At the PBEsol level, neutral interstitial Cu in KCuO in I4/mmm (supercell size: 36 atoms) shows a computed largest spacing between adjacent energy levels near the Fermi level of 0.538 eV and a computed HOMO-LUMO energy gap ΔE_HL of 0.350 eV.

According to LAK, InAlPAs in P3m1 has a computed largest spacing between adjacent energy levels near the Fermi level of 1.553 eV and a computed HOMO-LUMO energy gap ΔE_HL of 1.553 eV.

At the HSE06@PBE level, cinnabar-type HgO (at a (0001) biaxial strain of -0.75%) shows a computed largest spacing between adjacent energy levels near the Fermi level of 2.190 eV and a computed HOMO-LUMO energy gap ΔE_HL of 2.190 eV. As measured, unstrained HgO (Pnma) has a band gap of 2.15 eV (300 K).

According to HSE06@PBE, a S atom occupying a F lattice site in Cs2NaYF6 in Fm-3m (8.33% S-doped) has a computed largest spacing between adjacent energy levels near the Fermi level of 3.543 eV, a computed HOMO-LUMO energy gap ΔE_HL of 1.871 eV, a net magnetic moment of the simulation cell (spin only) of 1 μB and a largest atomic spin magnetic moment of 0.449 μB.

At the LDA level, neutral W on the Mo site in WMoSe4 in P-6m2 (supercell size: 24 atoms) shows a computed largest spacing between adjacent energy levels near the Fermi level of 0.746 eV and a computed HOMO-LUMO energy gap ΔE_HL of 0.746 eV. In the lab, Mo0.5W0.5Se2 (monolayer, P63/mmc) shows an optical gap of 1.57 eV (monolayer, 300 K, photoluminescence).

According to HSE06@PBE, a neutral O-site vacancy (next to 2 Al and 1 Ga) in InGaAl2O6 in Cm (supercell size: 30 atoms) has a computed largest spacing between adjacent energy levels near the Fermi level of 2.901 eV and a computed HOMO-LUMO energy gap ΔE_HL of 2.901 eV.

At the PBEsol level, GaAl2N3 in P3m1 shows a computed largest spacing between adjacent energy levels near the Fermi level of 2.907 eV and a computed HOMO-LUMO energy gap ΔE_HL of 2.907 eV. When GaAl2N3 (alloy, P63mc) is measured, the band gap is 4.87 eV (film, optical transmittance and reflectance).

At the PBE level, a K atom occupying a Ba lattice site in Ba2MgB6O12 in R-3 (1/4 substitution) shows a computed largest spacing between adjacent energy levels near the Fermi level of 5.153 eV and a computed HOMO-LUMO energy gap ΔE_HL of 0.000 eV. When undoped Ba2MgB6O12 (R-3) is measured, the optical gap is 6.97 eV (single crystal, UV transmission cut-off).

According to PBEsol, a neutral O-site vacancy in stishovite (SiO2) (supercell size: 24 atoms) has a computed largest spacing between adjacent energy levels near the Fermi level of 3.637 eV and a computed HOMO-LUMO energy gap ΔE_HL of 3.637 eV. Experimentally, undoped SiO2 (P42/mnm) has an optical gap of 8.75 eV (single crystal, 290 K, optical absorption threshold).

According to LDA, neutral interstitial S in antifluorite Na2S in Fm-3m (supercell size: 48 atoms) has a computed largest spacing between adjacent energy levels near the Fermi level of 1.664 eV and a computed HOMO-LUMO energy gap ΔE_HL of 1.664 eV.

According to HSE06, TiSn2S3Se3 in P3m1 has a computed largest spacing between adjacent energy levels near the Fermi level of 0.902 eV and a computed HOMO-LUMO energy gap ΔE_HL of 0.902 eV.

At the PBEsol level, a nanosheet of GeSb2SeTe3 shows a computed largest spacing between adjacent energy levels near the Fermi level of 0.702 eV and a computed HOMO-LUMO energy gap ΔE_HL of 0.702 eV.